formula  space group  system  method  V/N [Å³ per atom]  experiment
CoNiSi<sub>2</sub>  P2<sub>1</sub>, No. 4  under uniaxial strain of -1% in the [001] direction  PBE  11  -
AgK<sub>5</sub>Se<sub>3</sub>  P-62m, No. 189  -  r2SCAN  36  -
3C-carborundum  -  under biaxial strain of -3% in the (111) plane  GFN1-xTB (tight binding)  11  unstrained SiC (F-43m): volume = 10.35 Å³/atom (diffraction)
CGe<sub>5</sub>Si<sub>2</sub>  P3m1, No. 156  under biaxial strain of +1% in the (0001) plane  PET-OMat-S (machine-learned potential)  20  -